{"compound": "TiSiO4", "space_group": "P2", "method": "PBE", "formation enthalpy [eV per atom]": -2.9}
{"compound": "chalcopyrite zinc germanium phosphide", "space_group": "I-42d", "system": "+1.5% uniaxial strain parallel to [001]", "method": "optB88-vdW", "electron effective mass [mₑ]": 0.08}
{"compound": "GeSi2N4", "space_group": "Cc", "system": "-1% biaxial strain in the (001) plane", "method": "HSE06@PBE", "calculated E_g (direct) [eV]": 4.977}
{"compound": "Y3GaN4", "space_group": "P3m1", "method": "LDA", "calculated E_g (direct) [eV]": 1.228}
{"compound": "β-gallium telluride", "method": "MACE-MPA-0 (machine-learned potential)", "remark": "doubtful: it includes the strain energy of another functional's geometry", "formation enthalpy [eV per atom]": -0.4, "lab value": "GaTe (C2/m): formation enthalpy -0.40421 eV/atom (298 K, calorimetry)"}
{"compound": "GaBN2", "space_group": "R3m", "system": "at 5 GPa", "method": "r2SCAN", "harmonic mean of the directional hole effective masses [mₑ]": 0.576}
{"compound": "Co2Fe5", "space_group": "Fmmm", "system": "+2.4% (001) biaxial strain", "method": "EAM (force field)", "V/N [Å³ per atom]": 12}
{"compound": "Mo4TaTi", "space_group": "P2/m", "system": "-0.75% (001) biaxial strain", "method": "r2SCAN", "V/N [Å³ per atom]": 16}
{"compound": "Ga3In2P2As3", "space_group": "Imm2", "method": "PET-OMAD-S (machine-learned potential)", "V/N [Å³ per atom]": 24}
{"compound": "Pb2TiZr", "space_group": "Pmma", "system": "+3% uniaxial strain parallel to [100]", "method": "LAK", "average DOS within approximately ±0.2 eV of the Fermi level [states/eV per atom]": 0.395}
{"compound": "GST124 (GeSb2Te4)", "system": "nanosheet", "method": "PBE", "average in-plane Young's modulus of the sheet [N/m]": 83.93}
{"compound": "AlInO3", "space_group": "P63/mmc", "method": "PBE", "harmonic mean of the directional hole effective masses [mₑ]": 1.481}
{"compound": "Al3VN", "space_group": "Pm-3m", "method": "revPBE", "average DOS within approximately ±0.2 eV of the Fermi level [states/eV per atom]": 0.771, "spin polarisation near the Fermi level [%]": -91.94, "largest atomic spin magnetic moment [Bohr magnetons]": 0.886}
{"compound": "In2S2Se", "space_group": "Cc", "system": "-4.5% biaxial strain in the (001) plane", "method": "PBEsol", "unit cell dimension a [Å]": 11.02, "b [Å]": 6.391, "unit-cell parameter c [Å]": 7.186, "theoretical density [g/cm³]": 5.638, "average distance from each atom to its closest neighbor [Å]": 2.524, "shortest S–X distance (X in the first shell) [Å]": 2.498}
{"compound": "HfWS2Te2", "space_group": "P3m1", "system": "at the lattice parameters of WMoS2Te2", "method": "rVV10", "average DOS within approximately ±0.2 eV of the Fermi level [states/eV per atom]": 0.565}
{"compound": "cupric oxide (CuO)", "space_group": "P42/mmc", "system": "[110]–[001] shear strain: +4.5%", "method": "PBEsol", "remark": "without LO-TO splitting", "top zone-centre optical mode [cm^-1]": 552, "lab value": "unstrained CuO (monoclinic tenorite, C2/c): highest zone-centre phonon 633.5 cm⁻¹ (powder, in situ Raman)"}